monoclinic bismuth sulfide (BiS2) (space group C2/m) | MACE-MPA-0 (machine-learned potential) | formation energy -0.27 eV per atom
trigonal ordered Cs0.5K0.5RbZrF6 (space group P3m1) | DFT (r2SCAN) | formation energy -3.69 eV per atom
orthorhombic GeS2 (space group Fdd2) | DFT (PBEsol) (remark: doubtful: it includes the strain energy of another functional's geometry) | formation energy -0.34 eV per atom [expt.: GeS2 (P21/c): formation enthalpy -125 kJ/mol, or -0.431 eV per atom (at 298 K, by fluorine bomb calorimetry)]
Sn3SiGe2O12 (space group P2) | r²SCAN+D3(BJ) (remark: doubtful: it includes the strain energy of another functional's geometry) | formation energy -1.84 eV per atom
β-PbCsI3 | DFT (PBE) | formation energy -1.16 eV per atom [expt.: PbCsI3 (Pnma): formation enthalpy -538.9 kJ/mol (solution calorimetry in DMSO)]
monoclinic ordered W0.5Mo0.5Se1.5Te0.5 (space group P2/m), two-dimensional (2D) nanosheet, number of layers: 1 | PBE+D3(BJ) | formation energy -0.38 eV per atom
rhombohedral bismuth ruthenium oxide (BiRuO3) (space group R3c) | DFT (PBE) | formation energy -0.93 eV per atom
monoclinic ordered GeS0.25Se0.25Te0.5 (space group Pm) | DFT (r2SCAN) (remark: doubtful: it includes the strain energy of another functional's geometry) | formation energy -0.08 eV per atom
rhombohedral NaSbSSe (space group R3m) | PET-OMat-S (machine-learned potential) | formation energy -0.64 eV per atom
orthorhombic ZnSiN2 (space group Pna2_1) | PBE+D3(BJ) (remark: doubtful: it includes the strain energy of another functional's geometry) | formation energy -0.91 eV per atom
orthorhombic tridymite (SiO2) (space group C222_1) | DFT (PBEsol) | formation energy -2.77 eV per atom [expt.: SiO2 (low-temperature quartz, P3121): formation enthalpy -911.5 kJ/mol (298 K)]
orthorhombic IrSbTe (space group Pca2_1) | DFT (LDA) (remark: doubtful: it includes the strain energy of another functional's geometry) | formation energy -0.40 eV per atom
monoclinic ordered AlAs0.2Sb0.5P0.3 (space group Pm) | DFT (PBEsol) | formation energy -0.27 eV per atom
trigonal ordered W0.5Mo0.5N (space group P3m1) | DFT (PBE) (remark: doubtful: it includes the strain energy of another functional's geometry) | formation energy -0.29 eV per atom
SrZn3Cu2 (space group P6/mmm) | DFT (PBE) (remark: doubtful: it includes the strain energy of another functional's geometry) | formation energy -0.16 eV per atom
NiAs-type CuSn | DFT (PBE) (remark: doubtful: it includes the strain energy of another functional's geometry) | formation energy 0.12 eV per atom
monoclinic W2MoSe3Te3 (space group Cm) | PBE+D3(BJ) | formation energy -0.34 eV per atom
orthorhombic niobium palladium silicide (NbPdSi) (space group Pnma) | PET-OMAD-S (machine-learned potential) | formation energy -0.77 eV per atom
luzonite AlGa3As4 (space group P-43m) | DFT (PBE) | formation energy -0.38 eV per atom
molybdomenite (PbSeO3), two-dimensional (2D) nanosheet, number of layers: 1 | SevenNet-0 (machine-learned potential) (remark: doubtful: it includes the strain energy of another functional's geometry) | formation energy -1.00 eV per atom
chalcopyrite AlAgTe2 | DFT (PBEsol) (remark: doubtful: it includes the strain energy of another functional's geometry) | formation energy -0.29 eV per atom
hexagonal intermetallic BaSn5 (space group P6/mmm) | DFT (r2SCAN) | formation energy -0.28 eV per atom
tetragonal tin tungsten oxide (SnWO4) (space group I4_1md) | r²SCAN+D3(BJ) (remark: doubtful: it includes the strain energy of another functional's geometry) | formation energy -1.83 eV per atom [expt.: SnWO4 (phase not stated): formation enthalpy -1163 kJ/mol (298 K)]
rhombohedral ordered In0.5GaAl0.5O3 (space group R3) | PW91 (remark: doubtful: it includes the strain energy of another functional's geometry) | formation energy -2.04 eV per atom